Calculated properties

zinc tungsten oxide Zn2W3O8 in P63mc
functional: r²SCAN+U
density: 9.31 g/cm³
energy above competing phases: 47 meV/atom

ilmenite-type NiMnO3 in R-3
functional: r²SCAN+U
volume: 9 Å³/atom

intermetallic CaPd2Au4 in I4/mmm
functional: the Boltzmann equation for a metal (r²SCAN, scaled by Ziman's formula, with PBEsol's spin-orbit correction)
phonon-limited resistivity at 77 K by Ziman's formula in r2SCAN, with any correction for spin-orbit coupling: 2.76 μΩ cm

Ag2CdSiS4 in I-4
functional: r2SCAN
theoretical band gap: 1.7 eV
experiment: Ag2CdSiS4 (Pmn21): band gap = 2.56 eV (powder, diffuse reflectance)

CaGa2Ge2O8 in P-1
functional: HSE06
theoretical band gap: 5.1 eV

NdZnSbO in P4/nmm, temperature: 300, grain: 20, mass of: Sb, mass: 74.9
functional: Boltzmann equation in r²SCAN, with Sb's mass set to 74.9
mean lattice thermal conductivity at 300 K by the Boltzmann equation in r2SCAN, with one element's mass changed: 4.06 W/(m K)
lattice thermal conductivity in its best direction at 300 K by the Boltzmann equation in r2SCAN, with one element's mass changed: 5.09 W/(m K)
lattice thermal conductivity in its worst direction at 300 K by the Boltzmann equation in r2SCAN, with one element's mass changed: 2.01 W/(m K)
ratio of the best direction's lattice thermal conductivity to the worst's at 300 K by the Boltzmann equation in r2SCAN, with one element's mass changed: 2.53
mean lattice thermal conductivity with one isotope of each element at 300 K by the Boltzmann equation in r2SCAN, with one element's mass changed: 4.10 W/(m K)
mean width of the phonons, as a share of their frequency, at 300 K by the Boltzmann equation in r2SCAN, with one element's mass changed: 3.00 %

copper cadmium aluminum sulfide CuCd2AlS4 in I-4, temperature: 300, mass of: Cd, mass: 200.6
functional: Boltzmann equation in r²SCAN, with Cd's mass set to 200.6
share of the lattice thermal conductivity that is tunnelling between modes at 300 K by the Boltzmann equation in r2SCAN, with one element's mass changed: 1.92 %
share of the heat-carrying phonons' scattering that is by four-phonon collisions at 300 K by the Boltzmann equation in r2SCAN, with one element's mass changed: 17.9 %
free path beyond which half of the heat is carried at 300 K by the Boltzmann equation in r2SCAN, with one element's mass changed: 199.6 nm
lattice thermal conductivity along a at 300 K by the Boltzmann equation in r2SCAN, with one element's mass changed: 4.92 W/(m K)
lattice thermal conductivity along b at 300 K by the Boltzmann equation in r2SCAN, with one element's mass changed: 4.92 W/(m K)
lattice thermal conductivity along c at 300 K by the Boltzmann equation in r2SCAN, with one element's mass changed: 3.86 W/(m K)

Cd4Te3S in Pmm2
functional: AMSET without the carriers' screening of phonons (r²SCAN's bands fitted to HSE06's, with spin-orbit coupling)
share of polar phonons in the pure crystal's scattering of electrons at 600 K: 96 %
ratio of the best axis's peak power factor with electrons at 600 K by AMSET to the worst axis's at that doping: 1.1
peak power factor with electrons at 600 K by AMSET along the best axis: 4.1 μW/(cm K²)
conductivity with 10¹⁹ electrons per cm³ at 600 K by AMSET: 202 S/cm
mobility with 10¹⁹ electrons per cm³ at 600 K by AMSET: 126 cm²/(V s)

manganese cobalt germanide Mn3Co4Ge in I4/mmm
functional: phonons alone in PBEsol, with the spins held in order, at 300 K
phonon-limited mean free path of electrons at 300 K: 6.9 nm
phonon-limited resistivity at 300 K: 45.10 μΩ cm

Sc3Co2In4 in P-6
functional: r2SCAN
volume: 19 Å³/atom

LaAsP4 in P21/m, (120) surface
functional: r2SCAN
surface energy: 0.7 J/m2

RbAgGeF6 in P312
functional: r²SCAN+rVV10
density: 3.99 g/cm³
energy above competing phases: 47 meV/atom
cohesive energy: 4.01 eV/atom

intermetallic WRu2 in Cmcm
functional: r²SCAN+rVV10
theoretical band gap: 0.0 eV

scandium cobalt silicide ScCoSi in Pnma
functional: PBEsol
net magnetic moment: 0.0 μB/atom

GaAlSe2 in P-6m2
functional: r²SCAN+rVV10
shear modulus: 19 GPa
Young's modulus: 48 GPa

scandium magnesium nitride Sc2MgN in P63/mmc
functional: r2SCAN
volume: 18 Å³/atom